DFT results

With HSE06, we obtain for the (010) surface of MgTi4N5 (space group Immm) (8.4 Å film) a work function Φ of 2.61 eV.

With revM06, we obtain for Se substituting for Br in Rb2TeBr4I2 (space group I4/m) (1 in 20) (remark: doubtful) a calculated widest band gap in the vicinity of the Fermi level of 2.479 eV.

With optPBE-vdW, we obtain for In replacing Sn in SnH2F2 (space group #4) (1 out of 6) a total spin magnetic moment of the cell of 1 μ_B.

With r2SCAN+SOC, we obtain for Zr replacing Nb in cubic Nb3Sn (1 out of 24) (remark: doubtful: it includes the strain energy of another functional's geometry) an energy of substitution of 0.00 eV.

Calculations on Cl replacing C (4-fold site) in Al8C3N4 (space group #166) (1 out of 12) with HSE06 yield a density of states within about 0.4 eV of the Fermi energy of 0.084 states/eV per atom.

With PBEsol, we obtain for Pd2CoCuIn8 (space group #139) a bulk modulus of 89 GPa.

Calculations on a neutral Ru vacancy (next to 2 Al, 3 Ni, 3 Ru and 6 Ti) in Ti2Ru2NiAl (space group P3m1) (36-atom cell) with HSE03 yield a density of states within about 0.4 eV of the Fermi energy of 0.611 states/eV per atom.

Calculations on Ba3Fe3Si2TaO14 (space group P321) with HSE06 (remark: not the ground state) yield an a-axis length of 8.597 Å and a cell length c of 5.233 Å. Measurements on it find a = 8.523, c = 5.235 Å (295 K, X-ray powder diffraction).